Within PET-OMat-S (machine-learned potential), Cu4Al (space group C2/m, #12) is found to have an average volume per atom of 12.5 Å³/atom. Measurements on Cd0.5Hg0.5O (C2/m) find a volume of 15.04 Å³/atom (diffraction). Within r2SCAN+D3(BJ), ordered Cd0.5Hg0.5O (space group Pmmn, #59) is found to have an average volume per atom of 13.7 Å³/atom. AgAuIn2O4 (space group P2/m, #10) was studied in SevenNet-l3i5+D3(BJ) (machine-learned potential), where its average volume per atom equals 15.1 Å³/atom. Within BEEF-vdW, Zr4C3O (space group Cmmm, #65) is found to have an average volume per atom of 12.9 Å³/atom. Within r2SCAN meta-GGA, Zr4CoPt (space group I422, #97) is found to have an average volume per atom of 19.3 Å³/atom. Pb2HfNbO6 (space group Fm-3m, #225) was studied in MACE-MPA-0 (machine-learned potential), where its average volume per atom equals 14.1 Å³/atom. TiAu5Zn4 (space group P4/mmm, #123) was studied in r2SCAN meta-GGA, where its average volume per atom equals 15.9 Å³/atom. K2NaSbO4 (space group I-4) was studied in GGA-PBEsol, where its average volume per atom equals 18.3 Å³/atom. Within r2SCAN meta-GGA, SrZnAsF (space group P4/nmm, #129) is found to have an average volume per atom of 19.2 Å³/atom. Within MACE-MPA-0 (machine-learned potential), Rb2RuCl4Br2 (space group I4/mmm, #139) is found to have an average volume per atom of 31.3 Å³/atom. IrNiCu5 (space group Cm, #8) was studied in HSE06 hybrid DFT, where its average volume per atom equals 12.1 Å³/atom. Within PET-OMat-S (machine-learned potential), SrRhGe3 (space group I4mm, #107) is found to have an average volume per atom of 20.6 Å³/atom. CdHg2SeTe2 (space group Cmc21) was studied in r2SCAN meta-GGA, where its average volume per atom equals 33.3 Å³/atom. Within rVV10, Pd4Se2Te5S (space group P1, #1) is found to have an average volume per atom of 23.9 Å³/atom. Within MACE-MPA-0 (machine-learned potential), In6Ga6As11P (space group Amm2, #38) is found to have an average volume per atom of 27.9 Å³/atom. Within PET-OMAD-S (machine-learned potential), V2AuS4 (space group Imm2) is found to have an average volume per atom of 18.1 Å³/atom. MgGa5O8 (space group F-43m, #216) was studied in GGA-PBEsol, where its average volume per atom equals 10.7 Å³/atom. Within r2SCAN meta-GGA, Pd4Au3 (space group Immm) is found to have an average volume per atom of 16.0 Å³/atom. La2SnI2 (space group P-3m1, #164) was studied in r2SCAN+D3(BJ), where its average volume per atom equals 40.5 Å³/atom. Within HSE12s, Hg2MgZnSe4 (space group I-4, #82) is found to have an average volume per atom of 26.8 Å³/atom. As measured, TaIr (Pmma) has a volume of 15.47 Å³/atom (diffraction). L10 TaIr was studied in DFT-LDA, where its average volume per atom equals 15.3 Å³/atom. Within HSE06 hybrid DFT, Ba4CuAu2 (space group C2/m, #12) is found to have an average volume per atom of 41.1 Å³/atom. Cu4Sn (space group P4/nbm, #125) was studied in GGA-PBEsol, where its average volume per atom equals 14.4 Å³/atom. Pd5Te (space group Cmmm, #65) was studied in MACE-MPA-0 (machine-learned potential), where its average volume per atom equals 16.4 Å³/atom. Within GGA-PBEsol, Li3TiCo8Si4 (space group Pm-3m, #221) is found to have an average volume per atom of 10.2 Å³/atom. Within PET-OMAD-S (machine-learned potential), MgZn4Se4Te (space group C2) is found to have an average volume per atom of 24.2 Å³/atom. Within MACE-MPA-0 (machine-learned potential), SrBi2HfS5O (space group P1, #1) is found to have an average volume per atom of 25.6 Å³/atom. Experimentally, CsCuO (Ama2) has a volume of 25.60 Å³/atom (diffraction). CsCuO (space group I4/mmm, #139) was studied in DFT-LDA, where its average volume per atom equals 22.8 Å³/atom. ordered Sc2Te0.75Se2.25 (space group C2, #5) was studied in GGA-PBEsol, where its average volume per atom equals 24.5 Å³/atom. Within SevenNet-0 (machine-learned potential), Ta2WMoP4 (space group P-6m2) is found to have an average volume per atom of 15.1 Å³/atom. Experiment gives BaIrO3 (Pm-3m) a volume of 13.79 Å³/atom (diffraction). BaIrO3 (space group P63mc) was studied in MACE-MPA-0 (machine-learned potential), where its average volume per atom equals 15.2 Å³/atom. Within r2SCAN meta-GGA, Au2ZnSiSe4 (space group Pmn2_1, #31) is found to have an average volume per atom of 24.4 Å³/atom.